Simulation summary

ScRhPt2 in P4/mmm, Hf substituting for Sc, 1 in 8
functional: DFT (PBEsol)
ΔE_sub: -0.56 eV

Sr4TiCoO8 in Cmmm, #65, neutral Sr monovacancy (VSr) (site 2 of 2), relative to the pure elements, supercell of 28 atoms
functional: r2SCAN meta-GGA
formation energy E_f: 8.56 eV

Mg2Zn4Se2S3Te in Cm, #8
functional: r2SCAN meta-GGA
formation energy: -1.04 eV/atom

Sc2CoSiGe(010) surface in C2/m, #12, 7.8 Å thick
functional: r2SCAN meta-GGA
D(E) averaged from about 0.2 eV below to about 0.2 eV above EF: 0.843 states/eV per atom

LaGa3Al in I4mm, #107
functional: PET-OMAD-S (machine-learned potential)
remark: doubtful: it relaxed to a cell whose proportions differ from the given one's by over 8%
formation energy: -0.40 eV/atom

SrMg6In2 in P4/mmm, #123
functional: r2SCAN meta-GGA
V/N: 25.7 A^3/atom

Te2As2S in R-3m, #166, nanosheet, 1-layer-thick film
functional: rVV10
energy of cleavage: 0.43 J/m^2

Pd5CuAs in P4/mmm, neutral Cu-on-Pd antisite (12-fold site), 28-atom cell, from the pure elements
functional: HSE06 hybrid DFT
remark: doubtful: it includes the strain energy of another functional's geometry
formation energy E_f: 0.04 eV

CaZr2Pd9 in P4/mmm, #123, neutral Zr monovacancy (VZr), relative to the pure elements, supercell of 24 atoms
functional: HSE06 hybrid DFT
remark: doubtful: it includes the strain energy of another functional's geometry
formation energy E_f: 5.50 eV

MnTe2 in Cmcm
functional: r2SCAN+rVV10
D(E) averaged from about 0.4 eV below to about 0.4 eV above EF: 0.269 states/eV per atom
largest single-site spin moment (m_max): 3.657 μB
measured: MnTe2 (Pa-3): ordered moment = 4.28 μB (for Mn, at 4 K)

Cd4SnSe5 in I4/mmm, #139
functional: DFT (PBEsol)
V/N: 23.0 A^3/atom

HfTi2O(100) surface in Cmmm, #65, 6.9 Å thick
functional: r2SCAN meta-GGA
surface energy per unit area: 2.04 J/m^2